First-principles data

Nb9Te16Se2 [P1] (close pair) was studied in SCAN+rVV10, where its density of states within about 0.4 eV of the Fermi level equals 0.425 states/eV per atom. Within r2SCAN meta-GGA, a Se-on-Ta substitution in Ba₃SrTa₂O₉ [#164] (substitution level 1/4) is found to have a net spin moment of the cell of 1 μB and a largest spin moment on one atom of 0.175 μB. An ultrathin sheet of In₄Ga₂Te₃Se₃ [#8] (1-layer) was studied in SOGGA (remark: doubtful: it includes the strain energy of another functional's geometry), where its energy of formation equals -0.31 eV per atom. The (11-20) surface of CuBiS2 [R-3m] (6.3 Å film) was studied in HSE06 hybrid DFT, where its electron affinity equals 4.27 eV. A Mg-on-Al substitution in TiSi2-type RuAl₂ (substitution level 1/16) was studied in HSE06 hybrid DFT, where its calculated widest gap near the Fermi level equals 0.417 eV and its calculated gap between filled and empty levels equals 0.000 eV. As measured, undoped RuAl2 (Fddd) has a band gap of 0.3 eV (polycrystal, 95% dense, Arrhenius fit of resistivity above 500 K). An ultrathin sheet of HfTeSe₄ [#10] (2L) was studied in vdW-DF2, where its electron affinity equals 4.93 eV. Within r2SCAN meta-GGA, Ta₃NbW₈ [#156] is found to have a density of states within about 0.4 eV of the Fermi level of 0.480 states/eV per atom. Within r2SCAN meta-GGA, an Au-on-Zn substitution in Ti₂TaZn₆ [#191] (substitution level 1/18) is found to have a lattice constant a of 7.359 Å, a lattice constant c of 2.893 Å, a mean distance from the doped site to its 3 nearest neighbours of 2.518 Å and a change in volume per atom of 0.905 %. Within DFT (PBEsol), a Ge-on-Nb substitution in Cu₃Nb₂O₈ [#2] (substitution level 1/4) (remark: not the ground state) is found to have a lattice constant a of 5.151 Å, a lattice constant b of 5.367 Å, a lattice constant c of 5.964 Å, a mean distance from the doped site to its 6 nearest neighbours of 1.959 Å and a change in volume per atom of -2.180 %. Within HSEsol, Ba₂SbSnP (010) [#11] (6.9 Å thick layer) is found to have an ionization potential of 3.73 eV. Within DFT (PBEsol), a neutral vacancy on the Pd sublattice (next to 4 Mg, 6 Pd and 4 Sc) in MgSc₂Pd₃ [#123] (24-atom simulation cell) is found to have a density of states within about 0.4 eV of the Fermi level of 0.568 states/eV per atom. A Cl-on-N substitution in Mg₃AuN [#221] (substitution level 1/8) was studied in SevenNet-0 (machine-learned potential), where its substitution energy equals 0.79 eV.